We ran PET-MAD-S 1.6 (machine-learned potential) on NbCu2Pt (space group P4/mmm) and found that its lowest optical phonon frequency at Γ (imaginary shown as negative) is 65.65 cm^-1. We ran SevenNet-l3i5 (machine-learned potential) on HgZnGe2Bi4 (space group I-4) and found that its mean atomic volume is 35.2 Å3/atom. We ran HSE12 on SnGe5Si2 (space group R3m) and found that its computed direct band gap is 0.802 eV. When Cs3Au2I (space group Immm) is calculated with r2SCAN, the formation energy from the elements is -0.83 eV per atom. In experiments on unstrained SiS2 (I-42d), the volume is 21.34 Å³/atom (diffraction). When CdI2-type SiS2 (space group P-3m1) (+2.25% uniaxial strain along [11-20]) is calculated with PBEsol+D3, the mean atomic volume is 17.7 Å3/atom. We ran PBEsol on Sr2AsCl (space group R-3m) and found that its K_0 is 31 GPa. When SrAg₂O₂ (space group P-3m1, No. 164) is calculated with PBEsol, the density of states N(E) averaged over approximately E_F ± 0.2 eV is 0.504 states/eV per atom, the Hill shear modulus is 28.92 GPa, the Young's modulus (Voigt–Reuss–Hill average) is 78.97 GPa, the C11 is 135.6 GPa, the C12 is 67.45 GPa and the C13 is 88.69 GPa. We ran CAM-B3LYP on Cd2Sc3InO8 (space group R-3m) and found that its computed E_g is 7.11 eV. When Cu₃Si₂ (space group C2/m, No. 12) is calculated with PBEsol (remark: without LO-TO splitting), the highest-frequency Γ mode without LO–TO splitting is 361 cm^-1. We ran vdW-DF3-opt1 on MgAg₂SiS₄ (space group I-42m, No. 121) and found that its electron effective mass is 0.22 m₀. We ran LDA on Sr₄Ag (space group Pm-3m, No. 221) and found that its formation energy from the elements is -0.07 eV per atom. Measurements on unstrained BaAl2O4 (P63) find a density of 3.99 g/cm³. We ran PBEsol on BaAl₂O₄ (space group C2, No. 5) (-2.4% uniaxial strain along [001]) and found that its lattice parameter along the a axis is 9.107 Å, its length of lattice vector b is 5.220 Å, its c-axis length is 8.659 Å, its density ρ is 4.122 g/cc, its mean nearest-neighbor separation is 1.882 Å and its largest Ba–ligand distance in the first coordination shell is 3.608 Å. When Ni3PtAl8 (space group Pm-3m) is calculated with BEEF-vdW (remark: doubtful), the maximum phonon frequency at Γ (simulation cell) is 349.4 cm^-1. When FeIr₇ (space group Fm-3m, No. 225) (at 20 GPa) is calculated with r2SCAN (remark: not the ground state), the total magnetic moment per atom is 0.55 Bohr magnetons per atom. We ran r2SCAN on Si3C2Ge (space group Imm2) and found that its mean atomic volume is 13.1 Å3/atom. When Cs₂BeO₂ (space group I4/mmm, No. 139) is calculated with r2SCAN, the mean atomic volume is 24.4 Å3/atom.